crystal & symmetry & case & functional & remark & result & experiment \\
\hline
HgMg$_{3}$Se$_{3}$Te & #156 & -1.2% biaxial strain in the (11-20) plane & B3LYP+SOC & - & calculated direct band gap 1.255 eV; elastic strain energy 1.808 meV per atom; average in-plane normal stress (+ tensile, − compressive) -0.804 GPa & - \\
Cd3Al3Sb3S2O & Cm & - & vdW-DF3-opt1 & doubtful: it includes the strain energy of another functional's geometry & E$_{mix}$ (ref. CdAlSbS and CdAlSbO, both R3m) 4.708 meV per atom & - \\
CaNiSi2 & R-3m & - & HSE & - & lowest zone-center optical phonon frequency (negative if imaginary) 131.2 cm^-1 & - \\
CaZnGa$_{2}$ & #166 & - & AM05 & - & volume 20.5 Å³ per atom & - \\
Rb$_{5}$NaSOTe & #99 & - & HSE & - & calculated band gap 2.11 eV & - \\
BaErB$_{2}$O$_{6}$ & #148 & - & GGA-PBEsol & doubtful: the cells may be in different spin or electronic states, so their differences needn't come from the stated change; without LO-TO splitting & ω$_{max}$(Γ) 1200 cm^-1 & - \\
TaTiC$_{2}$ & #59 & - & PET-OMAD-S (machine-learned potential) & without LO-TO splitting & ω$_{max}$(Γ) 674 cm^-1 & - \\
CdSnCl6 & R-3 & - & rev-vdW-DF2+SOC & doubtful & directionally averaged hole effective mass (harmonic mean) 2.129 m₀ & - \\
ordered Mg$_{0.5}$Zn$_{0.5}$Se & #31 & - & PET-OMAD-S (machine-learned potential) & doubtful: it relaxed to a cell whose proportions differ from the given one's by over 8% & lowest zone-center optical phonon frequency (negative if imaginary) 52.26 cm^-1 & - \\
Cu$_{2}$MnGeS$_{4}$ & #82 & - & LDA & - & largest on-site spin moment 3.929 Bohr magnetons & Cu2MnGeS4 (Pmn21): ordered moment = 4.3 μB (for Mn, neutron diffraction) \\
Ca$_{6}$SeS$_{4}$ & #12 & - & r2SCAN+D4 & - & volume 25.3 Å³ per atom & - \\
ordered Sn$_{0.5}$Si$_{0.125}$Ge$_{0.375}$ & #8 & - & SevenNet-0+D3(BJ) (machine-learned potential) & without LO-TO splitting & ω$_{max}$(Γ) 321 cm^-1 & - \\
Zr$_{2}$N$_{2}$Te & #194 & at 5 GPa & AM05 & - & volume 15.8 Å³ per atom & - \\
Al$_{3}$AsSb$_{2}$ & #156 & at 0.5 GPa & GGA-PBEsol & - & volume 26.9 Å³ per atom & - \\
B3N2As & I-4m2 & -3.6% uniaxial strain along [001] & GGA-PBEsol & - & elastic strain energy 15.25 meV per atom; stress along the uniaxial loading direction (positive for tension) -16.27 GPa & - \\
NaFe$_{2}$IO$_{6}$ & #146 & - & GGA-PBEsol & - & second-order elastic constant C$_{33}$ 97.18 GPa; second-order elastic constant C$_{44}$ 15.19 GPa; largest on-site spin moment 3.522 Bohr magnetons; polycrystalline Poisson's ratio ν (Hill average) 0.347; aggregate compressional wave velocity V$_{P}$ 4.609 km/s; v$_{t}$ (polycrystal) 2.233 km/s & - \\
MgCdZn$_{3}$O$_{5}$ & #160 & - & GGA-PBEsol & doubtful & orientation-averaged phonon thermal conductivity at 300 K 13.59 W/(m K); c-axis lattice thermal conductivity at 300 K 5.500 W/(m K) & - \\
Ba$_{3}$CaRu$_{2}$O$_{9}$ & #164 & - & HSE & - & formation energy from the elements -1.98 eV per atom & - \\
MgTi & #67 & - & GGA-PBEsol & - & volume 19.0 Å³ per atom & - \\
VNb$_{5}$N$_{6}$ & #155 & - & SevenNet-l3i5 (machine-learned potential) & without LO-TO splitting & ω$_{max}$(Γ) 715 cm^-1 & - \\
MgSbO$_{2}$F & #11 & - & HSE & - & calculated band gap 4.48 eV & - \\
Pb$_{3}$SnSeTe$_{3}$ & #123 & +3% biaxial strain in the (001) plane & r²SCAN & - & ε$_{zz}$ (z normal to the (001) plane) -0.269 % & - \\
Mg$_{3}$CuGa$_{2}$Al$_{3}$ & #189 & - & vdW-DF3-opt1 & - & DOS near E$_{F}$ (about ±0.2 eV) 0.299 states/eV per atom & - \\
Sr4H5F3 & P-43m & - & LDA & - & aggregate compressional wave velocity V$_{P}$ 5.157 km/s; v$_{t}$ (polycrystal) 2.938 km/s; θ$_{D}$ from the mean sound velocity 391.1 K & - \\